DFT results

crystal  symmetry  system  functional  average volume per atom [A^3/atom]  lab value
GePb9  R3m  -  PET-OMat-S (machine-learned potential)  41  -
zinc blende SiGe  F-43m  (110) biaxial strain, ε = +2%  SevenNet-0 (machine-learned potential)  22  -
SnZr3STe7  P3m1  (0001) biaxial strain, ε = -2.4%  rVV10  30  -
AlYZn4  P6/mmm  -  AM05  17  -
InAlTe2  I4/mcm  -  PBEsol  29  -
Al2Te5  Cmc2_1  (001) biaxial strain, ε = +2%  LDA  32  -
Ba2Mg2SeS3  Pmm2  -  r²SCAN  26  -
Cs2GeF2Cl4  I4/mmm  (001) biaxial strain, ε = +3%  LDA  26  -
Ir2RhAg  Pmm2  -  PBEsol  14  -
CaLaRuNi  Amm2  -  r²SCAN  23  -
Ti2MoNi  P4/mmm  -  rVV10  15  -
Mg6HgSe3Te4  R3m  -  r²SCAN  31  -
ZrGeO4  I4_1/amd  -  r²SCAN  12  ZrGeO4 (I41/a): volume 10.41 Å³/atom (diffraction)
Al2PAs  P-4m2  pressurized to 2 GPa  PBEsol  21  -
Cu2HgSnSTe3  Cm  -  r²SCAN  28  -
Ba6SrCa2Zn3  Cmm2  -  r²SCAN  44  -
InTe  Fm-3m  -  HSE06  30  volume 29.22 Å³/atom (diffraction)
BaVSbO6  P312  -  MS1  15  -
SrLi  P4/mmm  -  PBEsol  37  -
Ca2IrRhAg  Cm  -  r²SCAN  21  -
TaFeNi2  I4/mmm  -  r²SCAN+rVV10  12  -
K3ClBr2  P-3m1  -  PBEsol+SOC  34  -
TaNb5Si4  P4/m  -  r²SCAN  16  -
Rb2Na2SeTe  P4mm  -  r²SCAN  34  -